{"compound": "TiSi3C4", "space_group": "P3m1", "system": "at 1.5 GPa", "method": "PBEsol", "change in volume [%]": -0.706}
{"compound": "Ca2RuNbO6", "space_group": "I4/m", "method": "PBE", "density of states within about 0.2 eV of the Fermi level [states/eV per atom]": 0.365, "spin polarisation near the Fermi level [%]": -93.10, "largest spin moment on one atom [μB]": 0.594}
{"compound": "GeSiN2O", "space_group": "Cc", "system": "biaxial ε∥ = -1.5%, (010) plane", "method": "PBEsol", "mean electron effective mass [electron masses]": 0.43}
{"compound": "Mn2As", "space_group": "P4/nmm", "method": "PBEsol", "net magnetic moment [μB per atom]": 1.63}
{"compound": "ordered Ba0.5Sr0.5Cd2As2", "space_group": "P-3m1", "system": "under 1 GPa", "method": "r2SCAN", "lattice constant a [Å]": 4.491, "lattice constant c [Å]": 15.09, "density [g/cm³]": 6.139, "mean distance to the nearest neighbour [Å]": 2.830, "shortest distance from Ba to its first shell of neighbours [Å]": 3.293, "longest distance from Ba to its first shell of neighbours [Å]": 3.293}
{"compound": "W2Mo5", "space_group": "C2/m", "system": "under 2.5 GPa", "method": "MACE-MPA-0 (machine-learned potential)", "volume [Å³ per atom]": 15.7}
{"compound": "TiNbCl6", "space_group": "Fm-3m", "system": "under 4 GPa", "method": "AM05", "density of states within about 0.2 eV of the Fermi level [states/eV per atom]": 0.560}
{"compound": "fcc aluminium", "method": "RPBE", "volume [Å³ per atom]": 16.3, "experimental value": "volume = 16.60 Å³/atom (diffraction)"}
{"compound": "Ru3Rh", "space_group": "P-6m2", "method": "PBE", "formation energy [eV per atom]": 0.00}
{"compound": "ruthenium mononitride", "space_group": "P-62m", "method": "PET-OMat-S (machine-learned potential)", "volume [Å³ per atom]": 10.8}
{"compound": "Mg3SeTe2", "space_group": "P3m1", "method": "PET-MAD-S 1.6 (machine-learned potential)", "formation energy [eV per atom]": -1.19}
{"compound": "Hf2VSe6", "system": "2D sheet, both in-plane lattice constants changed by +2.4%", "method": "PBEsol", "work function [eV]": 5.55}
{"compound": "TaNi3Cu3Ga", "space_group": "Pmmm", "system": "under uniaxial strain of -1.6% in the [100] direction", "method": "PBEsol", "lattice constant a [Å]": 3.619, "lattice constant b [Å]": 3.846, "lattice constant c [Å]": 6.891, "density [g/cm³]": 10.69, "mean distance to the nearest neighbour [Å]": 2.485, "shortest distance from Ga to its first shell of neighbours [Å]": 2.477}
{"compound": "Ga2NP", "space_group": "P3m1", "system": "P3m1 ordering, 50% unlike pairs", "method": "PET-OMat-S (machine-learned potential)", "energy relative to the P3m1 order with 25% unlike pairs [meV/atom]": 18.57}
{"compound": "Zr2Ni", "space_group": "I4/mcm", "system": "biaxial ε∥ = -1.2%, (001) plane", "method": "PET-OMat-S (machine-learned potential)", "volume [Å³ per atom]": 18.3, "experimental value": "unstrained Zr2Ni (I4/mcm): volume = 18.32 Å³/atom (diffraction)"}
{"compound": "HfSi7C8", "space_group": "P3m1", "method": "PBE", "mean electron effective mass [electron masses]": 1.20}
{"compound": "ScInGa2O6", "space_group": "R3", "system": "biaxial ε∥ = +1.5%, (0001) plane", "method": "r2SCAN", "mean electron effective mass [electron masses]": 0.30}
{"compound": "Bi3AlO6", "space_group": "R3", "method": "mBJ", "remark": "doubtful", "hole mass (harmonic mean over directions) [m_e]": 1.880}
{"compound": "TaSbO5", "space_group": "Pm", "method": "PBEsol", "formation energy [eV per atom]": -2.05}
{"compound": "lanthanum lutetium oxide", "space_group": "P-3m1", "method": "HSE06@PBE", "remark": "doubtful", "calculated band gap [eV]": 5.41, "experimental value": "LaLuO3 (Pnma): optical gap = 5.6 eV (at an unstated temperature, on a single crystal)"}
{"compound": "HfNbTi2O8", "space_group": "Pmmm", "system": "under 4 GPa", "method": "r2SCAN", "longest distance from Hf to its first shell of neighbours [Å]": 2.060, "change in volume [%]": -1.627}
{"compound": "CoZrN2Cl", "space_group": "F222", "system": "+1.2% biaxial strain in the (001) plane", "method": "PBEsol", "net magnetic moment [μB per atom]": 0.00}
{"compound": "MnNiAl2", "space_group": "P4/mmm", "method": "MACE-MPA-0 (machine-learned potential)", "formation energy [eV per atom]": -0.48}
{"compound": "geikielite (magnesium titanium trioxide)", "method": "PET-OMAD-S (machine-learned potential)", "volume [Å³ per atom]": 10.2, "experimental value": "volume = 10.25 Å³/atom (diffraction)"}
{"compound": "manganese monoselenide", "space_group": "R-3m", "method": "PBE", "net magnetic moment [μB per atom]": 0.00}
{"compound": "Y5N3P2", "space_group": "R-3m", "method": "LDA", "calculated band gap [eV]": 0.00}
{"compound": "Al6P5As", "space_group": "P3m1", "system": "under 3 GPa", "method": "PBEsol", "calculated band gap [eV]": 1.08}
{"compound": "tetragonal rutile tin(IV) oxide", "system": "biaxial ε∥ = +1%, (001) plane", "method": "PBEsol", "remark": "without LO-TO splitting", "highest zone-center phonon frequency [cm⁻¹]": 718, "experimental value": "unstrained SnO2 (rutile, P42/mnm): highest zone-centre phonon = 776 cm⁻¹ (single crystal, B2g, Raman)"}
{"compound": "TiTa", "space_group": "Cmmm", "method": "EAM (force field)", "shear modulus (Hill average) [GPa]": 48.87, "Young's modulus (Hill average) [GPa]": 131.1, "Poisson's ratio (Hill average)": 0.342, "longitudinal speed of sound in a polycrystal [km/s]": 4.372, "transverse speed of sound in a polycrystal [km/s]": 2.144, "elastic Debye temperature [K]": 274.2}
{"compound": "TaWC2", "space_group": "R-3m", "system": "under uniaxial strain of +2.4% in the [1-100] direction", "method": "PBE", "mean Fermi velocity [10⁵ m/s]": 6.968, "energy relative to the unstrained cell [meV/atom]": 8.524, "uniaxial stress, positive in tension [GPa]": 10.24}
{"compound": "Bi3SbTe6", "system": "2D sheet, both in-plane lattice constants changed by -3%", "method": "PBEsol", "electron affinity [eV]": 3.91}
{"compound": "ordered In0.5Ga0.5FeO3", "space_group": "P-3m1", "system": "ferromagnetic (0001) planes stacked antiferromagnetically", "method": "PBEsol", "density of states within about 0.2 eV of the Fermi level [states/eV per atom]": 0.638, "largest spin moment on one atom [μB]": 2.337, "energy relative to the ferromagnetic start [meV per Fe atom]": 3.20}